{"compound": "TiMn2AlC2", "space_group": "P6_3/mmc, #194", "method": "r²SCAN", "computed electronic band gap [eV]": 0.00}
{"compound": "LiLu5Ti2O12", "space_group": "Cc, #9", "method": "r²SCANh", "computed electronic band gap [eV]": 4.73}
{"compound": "CsCdSb", "space_group": "P-6m2, #187", "method": "HSE", "computed electronic band gap [eV]": 0.67}
{"compound": "In3BrCl2", "space_group": "Cmcm", "method": "HSE", "computed electronic band gap [eV]": 1.40}
{"compound": "BiInBr4", "space_group": "I4_1/a, #88", "method": "HSE", "computed electronic band gap [eV]": 2.43}
{"compound": "Cr3F8", "space_group": "P-1, #2", "method": "HSE", "computed electronic band gap [eV]": 3.47}
{"compound": "KZn4Sb3", "space_group": "P4/mmm, #123", "method": "r²SCAN", "computed electronic band gap [eV]": 0.00}
{"compound": "RbMnAs", "space_group": "P4/nmm, #129", "method": "GGA-PBE", "computed electronic band gap [eV]": 0.00}
{"compound": "KYW2O8", "space_group": "P4/nnc, #126", "method": "HSE", "computed electronic band gap [eV]": 5.86, "measured": "KYW2O8 (C2/c): band gap 4.3 eV (single crystal)"}
{"compound": "La2MgSnO6", "space_group": "R-3, #148", "method": "r²SCANh", "computed electronic band gap [eV]": 5.99}
{"compound": "KCaSb", "space_group": "P6_3/mmc, #194", "method": "HSE", "computed electronic band gap [eV]": 0.95}
{"compound": "IrPb", "space_group": "P6/mmm, #191", "method": "r²SCAN", "computed electronic band gap [eV]": 0.00}
{"compound": "Rb5InPb8", "space_group": "R-3m, #166", "method": "HSE", "computed electronic band gap [eV]": 0.33}
{"compound": "Ca6PtO8", "space_group": "Fm-3m", "system": "no spin", "method": "r²SCAN+rVV10", "computed electronic band gap [eV]": 2.22}
{"compound": "FeThS3", "space_group": "Cmcm", "method": "r²SCAN+rVV10", "computed electronic band gap [eV]": 0.92}
{"compound": "gamma-TeO2", "space_group": "P212121", "method": "r²SCAN", "computed electronic band gap [eV]": 3.49, "measured": "TeO2 (P41212): optical gap 3.69 eV (from a Tauc plot for an indirect gap, at room temperature, by diffuse reflectance, on a powder)"}
{"compound": "NaNi2FeO6", "space_group": "P-1, #2", "method": "r²SCAN", "computed electronic band gap [eV]": 0.39}
{"compound": "Rb3Cu2Ge2Cl13", "space_group": "Cm", "method": "HSE", "computed electronic band gap [eV]": 0.85}
{"compound": "Zn3MnTe4", "space_group": "R3m, #160", "method": "r²SCAN", "computed electronic band gap [eV]": 1.82}
{"compound": "RbKAuAs", "space_group": "Pbcm, #57", "method": "HSE", "computed electronic band gap [eV]": 1.58}
{"compound": "K8Ni2Mo3O16", "space_group": "P1", "method": "r²SCAN+U", "computed electronic band gap [eV]": 2.03}
{"compound": "Li4BiS2Br3", "space_group": "R-3m", "method": "HSE", "computed electronic band gap [eV]": 2.42}
{"compound": "RbBr3", "space_group": "Pnma, #62", "method": "HSE", "computed electronic band gap [eV]": 3.26}
{"compound": "MgIn2SiP4", "space_group": "Pmn2_1, #31", "method": "r²SCAN", "computed electronic band gap [eV]": 1.98}